Sr4H5F3 in P-43m, no. 215 by LDA (VWN) → direction-averaged hole mass mh (harmonic mean) 0.996 m_0
Cd2Hg2STe3 in P3m1, no. 156 by GGA-PBEsol (remark: without LO-TO splitting) → highest phonon wavenumber at q = 0 (without LO–TO splitting) 261 1/cm
Hf4CN3 in Cmmm, no. 65 by r2SCAN meta-GGA → ρ_calc 13.48 g/cc, average nearest-neighbour interatomic distance 2.265 angstrom, lattice parameter a 6.448 angstrom, b-axis length 9.109 angstrom, unit cell dimension c 3.221 angstrom, mean distance d_avg of the 6 nearest atoms from the Hf site 2.278 angstrom
AgZn5 in P-62m, no. 189 by HISS → density of states within about 0.4 eV of the Fermi energy 0.139 states/eV per atom
Hf4PtCo in P4/mmm by r2SCAN meta-GGA → mean atomic volume 19 A^3/atom
monoclinic HfO2 by GGA-PBEsol → energy relative to the Pca21 phase -20.36 meV/atom
Rb2NiBr5 in I4mm, on the lattice of Cs2NiBr5 by HSE06 hybrid DFT → maximum atom-resolved spin moment 1.141 μ_B
CdZn3W4Se16 in P2, no. 3 by GGA-PBEsol → mean atomic volume 22 A^3/atom
TaPO5 in P4/nmm, no. 129 by HISS+SOC → calculated band-gap energy 6.4 eV
CdHgSnGeAs4 in I-4, no. 82 by LAK → density of states within about 0.4 eV of the Fermi energy 0.098 states/eV per atom
W2SiP in P4mm, no. 99 by HSE06 hybrid DFT → heat of formation -0.3 eV atom⁻¹
HfZr2TiO8 in P-42m, no. 111, biaxial ε∥ = -1%, (100) plane by GGA-PBEsol → mean atomic volume 11 A^3/atom
ZrSiO4 in I41/amd, +4.5% biaxial strain in the (110) plane, other dimensions held by LC-ωPBE → calculated smallest direct gap 12.00 eV
Hf3BN2 in Immm, no. 71, biaxial ε∥ = -0.75%, (001) plane by HSE03 → calculated band-gap energy 0.0 eV
ZrHf2S2Se4 in P-3m1 by optB88-vdW → VRH shear modulus G 23.94 GPa, Hill-averaged Young's modulus 58.95 GPa, elastic tensor component C11 124.1 GPa, elastic tensor component C12 25.56 GPa, elastic tensor component C13 11.30 GPa
Sn3Ge5 in Pmm2, no. 25 by GFN1-xTB (tight binding) → mean atomic volume 27 A^3/atom
Ti2VB2 in P4/mbm, no. 127 by PET-MAD-S 1.6 (machine-learned potential) → lowest zone-center optical phonon frequency (negative if imaginary) 172.8 1/cm
La2SbSe in R-3m, no. 166, using the La2AsSe cell parameters by HSE06 hybrid DFT → density of states within about 0.2 eV of the Fermi energy 0.333 states/eV per atom, mean carrier speed at the Fermi energy 7.283 10⁵ m/s
HgGaI4 in P-1 by r2SCAN+D3(BJ) → heat of formation -0.7 eV atom⁻¹
IrNi5 in Cmmm, no. 65, biaxial ε∥ = -0.75%, (010) plane by r2SCAN meta-GGA → maximum distance from Ni to its first-shell neighbors 2.551 angstrom, strain component in the direction normal to (010) 0.883 %
Mg4P6Sb12S in I-43m, no. 217 by r2SCAN meta-GGA → heat of formation 0.1 eV atom⁻¹
Zr3Ta6BC2 in C2/m, no. 12 by PET-MAD-S 1.6 (machine-learned potential) → ω_max(Γ) of the simulation cell 732.2 1/cm, excess enthalpy over a mechanical mixture of Cmmm ZrTa2C and Cmmm ZrTa2B -3.958 meV/atom
Ca2Y4Pt5Au in I4/mmm, no. 139 by GGA-PBEsol → calculated band-gap energy 0.0 eV
Ta6PtAg in Pm-3, no. 200 by GGA-PBEsol → lowest zone-center optical phonon frequency (negative if imaginary) 85.15 1/cm
Ca3HfZr2Sb6 in Cm, no. 8 by PET-MAD-S 1.6 (machine-learned potential) → transverse acoustic velocity vT in polycrystalline form 2.304 km s⁻¹, θD from the mean sound velocity 249.8 K
CsNa2BiBr6 in R3, no. 146, biaxial ε∥ = +2.4%, (0001) plane by WC → mean atomic volume 36 A^3/atom
Cd4ZnSe5 in I-4m2, no. 119 by rev-vdW-DF2 → heat of formation -0.6 eV atom⁻¹
SrMgCdInSn in C2, no. 5 by rMS-RPBEl → density of states within about 0.4 eV of the Fermi energy 0.272 states/eV per atom, excess enthalpy over a mechanical mixture of I4mm SrMg2InSn and I4mm SrCd2InSn -14.17 meV/atom
KTaO3 in Pm-3m, +1% uniaxial strain along [111] by HSE06 hybrid DFT → mean atomic volume 13 A^3/atom [experimental value: unstrained KTaO3 (Pm-3m): volume 12.69 Å³/atom (298 K, diffraction)]
Mg2CdSe2Te in Cmc2_1, no. 36 by PET-MAD-S 1.6 (machine-learned potential) → mean atomic volume 29 A^3/atom
Be5Hf in P6/mmm, no. 191 by SevenNet-l3i5 (machine-learned potential) → mean atomic volume 10 A^3/atom
Pt3Pd in I4/mmm, no. 139, biaxial ε∥ = +1.5%, (001) plane by GGA-PBEsol → density of states within about 0.2 eV of the Fermi energy 1.769 states/eV per atom, mean carrier speed at the Fermi energy 3.056 10⁵ m/s, elastic strain energy 4.109 meV/atom, mean in-plane stress σ∥ (positive = tensile) 2.894 GPa